First-principles data

* MnPt6Zn5 in Cmmm: r2SCAN volume 14.3 Å³/atom
* SnS in Fddd: HSE06 theoretical least direct gap 0.62 eV, theoretical band gap with spin-orbit coupling 0.46 eV, theoretical least direct gap with spin-orbit coupling 0.60 eV; vs experiment: SnS (orthorhombic alpha, Pnma): smallest direct gap = 1.5 eV; SnS (phase not stated): band gap = 1.1 eV (indirect, bulk)